formula, space group, system, functional, result, lab value
orthorhombic dicalcium germanide, -, -, optB88-vdW, unit-cell parameter a 7.576 Å; length of lattice vector b 4.817 Å; unit-cell edge length c 8.970 Å, "a = 7.734, b = 4.834, c = 9.069 Å (diffraction, on the paper's own axes)"
B19 TiPt, Pmma, -, r²SCANh, volume 15.4 Å^3/atom, TiPt (Pm-3m): volume = 16.26 Å³/atom (diffraction)
zinc-blende gallium arsenide, -, -, AM05, bulk modulus B 67 GPa, "bulk modulus = 75.5 GPa (zincblende, 300 K)"
matlockite-type lead fluorobromide, -, -, r²SCAN0, calculated Eg 4.47 eV, -
trippkeite copper(II) metaarsenite, -, -, r²SCAN+D4, stiffness matrix element C33 170 GPa; stiffness matrix element C44 17.4 GPa; stiffness matrix element C66 30.1 GPa, -
Ca10Ge16B6O51, "Pba2, orthorhombic", -, DFT-PBE, unit-cell parameter a 15.292 Å; length of lattice vector b 26.684 Å; unit-cell edge length c 4.781 Å, -
MoPt2-type VPt2, -, -, RPBE, unit-cell parameter a 2.758 Å; length of lattice vector b 3.842 Å; unit-cell edge length c 8.472 Å, "a = 2.73, b = 3.8, c = 8.323 Å (diffraction, on the paper's own axes)"
wolframite indium tantalate, -, on the r2SCAN structure, HISS, calculated smallest direct gap 6.39 eV, -
zinc-blende silicon carbide, -, -, r²SCAN+D3, P-wave velocity 12.5 km/s; transverse sound velocity vt 7.95 km/s; Debye temperature 1186 K, "longitudinal speed of sound = 11.2 km/s (cubic), Debye temperature = 1200 K (3C); SiC (phase not stated): transverse speed of sound = 7.43 km/s (ultrasonic)"
chalcopyrite cadmium germanium phosphide, -, on the r2SCAN+D4 structure, DFT-r2SCAN, electronic dielectric constant 10.7, electronic permittivity = 9.85 (chalcopyrite)
C15 LaRh2, -, -, "PET-OMat (a learned potential that was trained on PBE), at its own relaxed structure and not DFT's", volume 19.0 Å^3/atom, volume = 18.49 Å³/atom (diffraction)
2-manganese tetraphosphide, -, -, revTPSS, unit-cell parameter a 5.075 Å; length of lattice vector b 5.787 Å; unit-cell edge length c 5.836 Å; α 107.56 degrees; angle β between lattice vectors a and c 115.96 degrees; γ 93.91 degrees, "a = 5.861, b = 5.104, c = 5.836 Å (diffraction, on the paper's own axes)"